Calculated properties

PBEsol+D3 predicts that CaZn3S4 (space group Amm2, orthorhombic) (remark: doubtful) has a direction-averaged hole mass m_h (harmonic mean) of 0.511 m0.
In experiments on PbSe (Fm-3m), the bulk modulus is 54.1 GPa. GGA-PBEsol predicts that rock-salt PbSe (space group Fm-3m) has a B_0 of 54 GPa.